| Formula | Space group | System | Method | Remark | Result | expt. |
|---|---|---|---|---|---|---|
| CsNaS | P4/nmm | - | PET-MAD-S 1.6 (machine-learned potential) | - | average κ_L at 300 K 1.546 W/(m·K); κ_lat ⊥ c at 300 K 1.700 W/(m·K); lattice thermal conductivity κ_L along c at 300 K 1.240 W/(m·K); average lattice thermal conductivity of the isotopically pure crystal at 300 K 1.548 W/(m·K) | - |
| wurtzite ZnO | P63mc | +1% uniaxial strain along [0001] | PET-OMAD-S+D3(BJ) (machine-learned potential) | - | average κ_L at 300 K 43.43 W/(m·K); κ_lat ⊥ c at 300 K 40.15 W/(m·K); lattice thermal conductivity κ_L along c at 300 K 49.99 W/(m·K); average lattice thermal conductivity of the isotopically pure crystal at 300 K 48.24 W/(m·K) | unstrained ZnO (P63mc): thermal conductivity 54 W/(m K) (300 K, handbook value), thermal conductivity 54 W/(m K) (single crystal, along c, 300 K); unstrained ZnO (wurtzite, P63mc): thermal conductivity 60 W/(m K) (in the basal plane) |
| zinc blende ZnS | - | - | PBEsol | doubtful | average κ_L at 300 K 40.53 W/(m·K); average lattice thermal conductivity of the isotopically pure crystal at 300 K 47.28 W/(m·K) | thermal conductivity 27.2 W/(m K) (298 K, multispectral-grade CVD) |
| ordered Ga₀.₅Al₀.₅Sb | P4̄m2 | - | PET-OMat-S (machine-learned potential) | - | average κ_L at 300 K 30.03 W/(m·K); κ_lat ⊥ c at 300 K 30.61 W/(m·K); lattice thermal conductivity κ_L along c at 300 K 28.86 W/(m·K); average lattice thermal conductivity of the isotopically pure crystal at 300 K 30.53 W/(m·K) | - |
| hawleyite (cadmium(II) sulfide) | - | uniaxial strain ∥ [111]: +2.4% | PET-OMat-S+D3(BJ) (machine-learned potential) | - | average κ_L at 300 K 15.78 W/(m·K); κ_lat ⊥ c at 300 K 14.91 W/(m·K); lattice thermal conductivity κ_L along c at 300 K 17.50 W/(m·K); average lattice thermal conductivity of the isotopically pure crystal at 300 K 16.65 W/(m·K) | CdS (phase not stated): thermal conductivity 20 W/(m K) (along c, 300 K, impurities at least 1e16 cm-3); unstrained CdS (P63mc): thermal conductivity 0.2 W/(cm K) (300 K); unstrained CdS (greenockite, P63mc): thermal conductivity 14 W/(m K) (in the basal plane) |
| TiSiC₂ | P3m1 | - | PET-OMAD-S (machine-learned potential) | doubtful | average κ_L at 300 K 80.01 W/(m·K); κ_lat ⊥ c at 300 K 94.91 W/(m·K); lattice thermal conductivity κ_L along c at 300 K 50.21 W/(m·K); average lattice thermal conductivity of the isotopically pure crystal at 300 K 86.15 W/(m·K) | - |
| O3-NaScO₂ | - | pressure: 4 GPa | PET-OMat-S (machine-learned potential) | doubtful | average κ_L at 300 K 13.22 W/(m·K); κ_lat ⊥ c at 300 K 16.52 W/(m·K); lattice thermal conductivity κ_L along c at 300 K 6.637 W/(m·K); average lattice thermal conductivity of the isotopically pure crystal at 300 K 13.23 W/(m·K) | - |
| zinc blende Si₀.₅Ge₀.₅ | - | pressure: 1.5 GPa | PET-OMat-S (machine-learned potential) | - | average κ_L at 300 K 117.9 W/(m·K); average lattice thermal conductivity of the isotopically pure crystal at 300 K 162.1 W/(m·K) | - |
| barium metaantimonate (BaSb₂O₆) | P3̄1m | - | PET-OMat-S (machine-learned potential) | - | average κ_L at 300 K 7.105 W/(m·K); κ_lat ⊥ c at 300 K 8.742 W/(m·K); lattice thermal conductivity κ_L along c at 300 K 3.831 W/(m·K); average lattice thermal conductivity of the isotopically pure crystal at 300 K 7.154 W/(m·K) | - |
| half-Heusler ScNiSb | F-43m | at 2.5 GPa | PET-OMat-S (machine-learned potential) | - | average κ_L at 300 K 14.74 W/(m·K); average lattice thermal conductivity of the isotopically pure crystal at 300 K 15.24 W/(m·K) | ScNiSb (F-43m) at ambient pressure: thermal conductivity 8.1 W/(m K) (295 K, measured total) |
| lithium fluoride (LiF) | - | - | PET-MAD-S 1.6 (machine-learned potential) | - | average κ_L at 300 K 14.23 W/(m·K); average lattice thermal conductivity of the isotopically pure crystal at 300 K 14.32 W/(m·K) | thermal conductivity 11 W/(m K) |
| cubic potassium cesium antimonide | - | pressure: 4.5 GPa | PET-OMat-S+D3(BJ) (machine-learned potential) | - | average κ_L at 300 K 1.165 W/(m·K); average lattice thermal conductivity of the isotopically pure crystal at 300 K 1.171 W/(m·K) | - |
| ordered Mg₀.₅Cd₀.₅Te | P4̄m2 | - | PET-OMAD-S+D3(BJ) (machine-learned potential) | - | average κ_L at 300 K 3.849 W/(m·K); κ_lat ⊥ c at 300 K 3.942 W/(m·K); lattice thermal conductivity κ_L along c at 300 K 3.663 W/(m·K); average lattice thermal conductivity of the isotopically pure crystal at 300 K 3.912 W/(m·K) | - |
| hexagonal lanthanum(III) oxide | - | pressure: 5 GPa | PET-MAD-S 1.6 (machine-learned potential) | - | average κ_L at 300 K 6.595 W/(m·K); κ_lat ⊥ c at 300 K 6.966 W/(m·K); lattice thermal conductivity κ_L along c at 300 K 5.854 W/(m·K); average lattice thermal conductivity of the isotopically pure crystal at 300 K 6.598 W/(m·K) | - |
| AlBAs₂ | P4̄m2 | - | PBEsol | - | average κ_L at 300 K 75.09 W/(m·K); κ_lat ⊥ c at 300 K 82.11 W/(m·K); lattice thermal conductivity κ_L along c at 300 K 61.05 W/(m·K); average lattice thermal conductivity of the isotopically pure crystal at 300 K 76.15 W/(m·K) | - |
| Cd₂ZnS₂Se | I4̄m2 | - | PET-MAD-S 1.6 (machine-learned potential) | - | average κ_L at 300 K 5.812 W/(m·K); κ_lat ⊥ c at 300 K 6.400 W/(m·K); average lattice thermal conductivity of the isotopically pure crystal at 300 K 5.955 W/(m·K) | - |
| rock-salt PbSe | Fm-3m | - | PBEsol | - | average κ_L at 300 K 1.958 W/(m·K); average lattice thermal conductivity of the isotopically pure crystal at 300 K 1.968 W/(m·K) | thermal conductivity 2 W/(m K) (300 K) |
| rhombohedral germanium monoselenide | - | - | PET-OMAD-S (machine-learned potential) | - | average κ_L at 300 K 4.223 W/(m·K); κ_lat ⊥ c at 300 K 4.514 W/(m·K); lattice thermal conductivity κ_L along c at 300 K 3.643 W/(m·K); average lattice thermal conductivity of the isotopically pure crystal at 300 K 4.353 W/(m·K) | GeSe (Pnma): thermal conductivity 1.57 W/(m K) (polycrystal, 94% dense, 300 K, laser flash), thermal conductivity 2.2 W/(m K) (polycrystal, 300 K), thermal conductivity 1.8 W/(m K) (polycrystal, 300 K) |
| cubic barium difluoride | - | pressure: 2.5 GPa | PET-OMAD-S (machine-learned potential) | - | average κ_L at 300 K 9.033 W/(m·K); average lattice thermal conductivity of the isotopically pure crystal at 300 K 9.063 W/(m·K) | BaF2 (Fm-3m) at ambient pressure: thermal conductivity 11.7 W/(m K) |
| B3 beryllium telluride | - | - | PBEsol | - | average κ_L at 300 K 85.07 W/(m·K); average lattice thermal conductivity of the isotopically pure crystal at 300 K 172.4 W/(m·K) | - |
| ilmenite magnesium metatitanate | - | - | PET-OMat-S (machine-learned potential) | - | average κ_L at 300 K 8.909 W/(m·K); κ_lat ⊥ c at 300 K 9.119 W/(m·K); lattice thermal conductivity κ_L along c at 300 K 8.488 W/(m·K); average lattice thermal conductivity of the isotopically pure crystal at 300 K 8.990 W/(m·K) | thermal conductivity 6.7 W/(m K) (ceramic, 298 K, 1.7% porosity) |
| aluminium arsenide (AlAs) | - | - | PBEsol | - | average κ_L at 300 K 73.38 W/(m·K); average lattice thermal conductivity of the isotopically pure crystal at 300 K 73.38 W/(m·K) | thermal conductivity 84 W/(m K) (bulk, approximate value) |
| Li4SeS | P4/mmm | - | PET-OMat-S (machine-learned potential) | - | average κ_L at 300 K 6.665 W/(m·K); κ_lat ⊥ c at 300 K 7.135 W/(m·K); lattice thermal conductivity κ_L along c at 300 K 5.725 W/(m·K); average lattice thermal conductivity of the isotopically pure crystal at 300 K 6.965 W/(m·K) | - |
| B4 magnesium selenide | - | - | PET-OMat-S+D3(BJ) (machine-learned potential) | - | average κ_L at 300 K 16.34 W/(m·K); κ_lat ⊥ c at 300 K 15.30 W/(m·K); lattice thermal conductivity κ_L along c at 300 K 18.42 W/(m·K); average lattice thermal conductivity of the isotopically pure crystal at 300 K 17.43 W/(m·K) | - |